Calculated properties

| crystal | symmetry | system | method | atomic volume [Å³ per atom] | measured |
|---|---|---|---|---|---|
| NaNi2GeO6 | C2/m | - | r2SCAN+rVV10 | 11.5 | - |
| Rb3GdI6 | P2_1/c | - | DFT (PBE) | 51.1 | - |
| MnFe4Ru7Ga4 | P-43m | - | r2SCAN meta-GGA | 13.3 | - |
| NiPtAs | P-62m | - | r2SCAN meta-GGA | 14.1 | - |
| V2CH | R-3m | - | DFT (PBE) | 8.5 | - |
| ordered ZrI0.5Cl2.5 | Amm2 | - | r2SCAN+rVV10 | 29.2 | - |
| PbGeBr6 | R-3 | - | rev-vdW-DF2 | 32.0 | - |
| NaAg3Bi2O6 | P-6c2 | - | r2SCAN meta-GGA | 16.7 | - |
| Rb2LiGaF6 | P-6m2 | - | r2SCAN meta-GGA | 14.9 | Rb2LiGaF6 (R-3m): volume = 14.17 Å³/atom (diffraction) |
| NiCo2O4 | Imma | - | r2SCAN+U | 9.7 | - |
| LiLa4RhSi4 | P2_1/m | - | DFT (PBE) | 23.3 | - |
| LuNi2As2 | I4/mmm | - | r2SCAN meta-GGA | 15.4 | - |
| LiCaP | P6_3/mmc | - | r2SCANh | 19.2 | - |
| TlAgS | P4/nmm | - | r2SCAN+rVV10 | 23.1 | - |
| monoclinic YbNbO4 | - | - | r2SCAN meta-GGA | 11.9 | - |
| rock-salt VC | Fm-3m | - | DFT (PBE) | 9.0 | volume = 9.14 Å³/atom (diffraction) |
| LuZrNi2H6 | Amm2 | - | r2SCAN meta-GGA | 8.2 | - |
| rhombohedral BiAlO3 | - | - | r2SCAN meta-GGA | 11.1 | - |
| TbNbO4 | P2/c | - | r2SCAN meta-GGA | 14.9 | TbNbO4 (C2/c): volume = 12.99 Å³/atom (296 K, diffraction) |
| MgMnS2 | R-3m | - | r2SCAN meta-GGA | 17.6 | - |
| CsNa2FeAs2 | C2/m | - | r2SCAN meta-GGA | 27.2 | - |
| LuHf2TaO8 | P1 | no spin | r2SCANh | 11.1 | - |
| orthorhombic Cr3C2 | - | - | DFT (PBE) | 8.8 | volume = 8.98 Å³/atom (diffraction) |
| Ca2MgNi3 | P6_3/mmc | - | r2SCAN+rVV10 | 17.1 | - |
| Ag3Ta4O12 | Im-3 | - | r2SCAN meta-GGA | 12.4 | - |
| SrGdAu2Sb2 | P6_3/mmc | - | r2SCAN+rVV10 | 26.2 | - |
| Gd3CNH2 | R3m | - | r2SCAN meta-GGA | 14.8 | - |
| Fe2Ge3As3 | C2 | - | r2SCAN meta-GGA | 21.0 | - |
| NbPb7Se2 | P3m1 | - | r2SCAN meta-GGA | 28.5 | - |
| CoIr2Zn5 | Pbam | - | r2SCAN+rVV10 | 13.1 | - |
| Nd2NiPtO6 | P2_1/c | - | r2SCAN+U | 12.2 | - |
| Ir3Al3Si4 | Im-3m | - | DFT (PBE) | 15.6 | - |